Calculated properties

* CuNi2Se4 (Fd-3m): HSE06 maximum absolute site-projected moment within Ni spheres 1.00 μ_B, maximum absolute site-projected moment within Se spheres 0.14 μ_B, maximum absolute site-projected moment within Cu spheres 0.13 μ_B
* LiRhZrO4 (Imma): r2SCAN c-axis electron effective mass 0.78 m0, electron effective mass along the b axis 0.89 m0, electron effective mass along the a axis 1.0 m0
* ScPtAl4Ge2 (R-3m): r2SCAN abs. cross section per particle volume (small sphere in water, 400–700 nm) 13 μm²/μm³, abs. cross section per particle volume (small sphere in water, 700–1350 nm) 4.8 μm²/μm³
* BiSnTe2 (Cmcm): r2SCAN+rVV10 real permittivity ε′ at 633 nm -8.0, ε″(633 nm) 37
* K2Au2SnS4 (P-1): r2SCAN+rVV10 volume per atom 26.4 Å³ per atom [experimental value: volume 26.85 Å³/atom (diffraction)]
* Ca2Au15In2 (R-3m): r2SCAN Au–Au nearest-neighbor distance 2.74 angstrom, In–In nearest-neighbor distance 2.87 angstrom, dNN(Ca–Au) 3.26 angstrom
* Ti4AuC2P (P-6m2): r2SCAN average interband ε₂ between 800 and 2500 nm 35
* CoIrTe6 (R-3): HSE06 computed electronic band gap Eg with SOC included 0.00 eV
* AgAuF (P3m1): r2SCAN average interband ε₂ between 800 and 2500 nm 0.20
* Sc2Pd3In (P-3m1): r2SCAN principal EFG component Vzz at the In site -0.40 ×10²¹ V/m², electric field gradient asymmetry η at the indium nucleus 0.00, In quadrupolar coupling magnitude 7.44 MHz, highest zero-field quadrupole resonance frequency of the In nuclei 1.24 MHz
* Gd3S4 (I-43d): HSE06 computed energy gap 0.00 eV
* ErMgPd (P-62m): r2SCAN reflectivity for light of wavelength 450 nm 50 %, reflectivity for light of wavelength 550 nm 62 %, reflectivity for light of wavelength 633 nm 62 %, reflectivity for light of wavelength 650 nm 62 %
* Rb3Cu2HgCl9 (P-3m1): r2SCAN+rVV10 computed electronic band gap Eg with SOC included 0.00 eV
* Y8SiTe4S3 (R-3m): r2SCAN+rVV10 reflectivity for light of wavelength 450 nm 29 %, reflectivity for light of wavelength 550 nm 32 %, reflectivity for light of wavelength 633 nm 40 %, reflectivity for light of wavelength 650 nm 42 %
* NpBrCl2 (Cc): HSE06 computed smallest direct band-gap energy Eg,dir 3.29 eV
* W3Pt11 (Amm2): r2SCAN tungsten 5d occupation number per atom 4.8, occupied W 5d band center relative to the Fermi level -3.72 eV, platinum 5d occupation number per atom 8.9, occupied Pt 5d band center relative to the Fermi level -3.97 eV
* Rb3Ag2HAs4O14 (P-1): r2SCAN E_above_hull 5 meV atom⁻¹, E_coh per atom 3.91 eV per atom, D_calc 4.14 g/cm³
* BiIn4Te3 (I4/mmm): r2SCAN+rVV10 DOS at EF 0.35 per eV per atom
* (C6H6O2)(C10H2N4) (P-1): r2SCAN+rVV10 volume per atom 10.7 Å³ per atom [experimental value: volume 11.19 Å³/atom (100 K, diffraction)]
* CeCdPa2O8 (I-4m2): r2SCAN mh* (ab plane) 1.2 m0, hole effective mass along [001] 3.2 m0
* BaPdPtO6 (P312): r2SCAN + spin-orbit coupling (remark: may be wrong, to judge by measurements) palladium orbital moment m_orb for S ∥ c 0.045 μ_B, platinum orbital moment m_orb for S ∥ c 0.061 μ_B, oxygen orbital moment m_orb for S ∥ c 0.013 μ_B, Pd orbital moment for magnetization along [1 −1 0] 0.032 μ_B, Pt orbital moment for magnetization along [1 −1 0] 0.102 μ_B, O orbital moment for magnetization along [1 −1 0] 0.017 μ_B
* BaWF5 (C2/c): r2SCAN+U computed smallest direct band-gap energy Eg,dir 3.31 eV, computed electronic band gap Eg with SOC included 3.26 eV
* skutterudite PrOs4Sb12: r2SCAN real permittivity ε′ at 633 nm 16, ε″(633 nm) 17
* MnHfF6 (R-3): r2SCAN+U dE_g/dP -11.6 meV/GPa, computed band gap volume deformation potential 0.06 eV, computed derivative of the smallest direct gap with respect to ln V -0.30 eV, fractional change in magnetic moment per fractional change in volume 0.00, bulk modulus 5.3 GPa
* CaRuPtGe2 (I-4m2): r2SCAN average interband ε₂ between 800 and 2500 nm 19
* Rb3UF7 (Cm): r2SCAN+U rubidium 4p occupation number per atom 6.0, occupied Rb 4p band center relative to the valence band maximum -10.26 eV, uranium 6d occupation number per atom 1.2, occupied U 6d band center relative to the valence band maximum -5.33 eV, uranium 5f occupation number per atom 2.6, occupied U 5f band center relative to the valence band maximum -1.12 eV
* Ca5YGa6 (Immm): r2SCAN hyperbolic bandwidth 0.00 eV, average interband ε₂ between 800 and 2500 nm 25
* Sc2Ir2GaAl3 (Cm): r2SCAN mean Bader effective charge QB of Sc 1.62 e, mean Bader effective charge QB of Ir -3.63 e, mean Bader effective charge QB of Ga -0.22 e, mean Bader effective charge QB of Al 1.41 e
* Mg2HfRh4Ga (P4/mmm): r2SCAN interband ε2 at 3 eV 12, interband ε2 at 5 eV 9.5
* Mg2Pd3Au (Cmmm): r2SCAN enthalpy of formation -0.61 eV per atom
* K2ScSi4O10F (I4/m): r2SCAN + spin-orbit coupling valence-band spin-splitting energy 0.00 meV, VB spin-splitting coefficient α 0.00 eV Å, conduction-band spin splitting Δc 0.00 meV, spin-splitting coefficient α for conduction electrons 0.00 eV Å
* MnRh3Ga4 (P4/mmm): r2SCAN average interband ε₂ between 800 and 2500 nm 33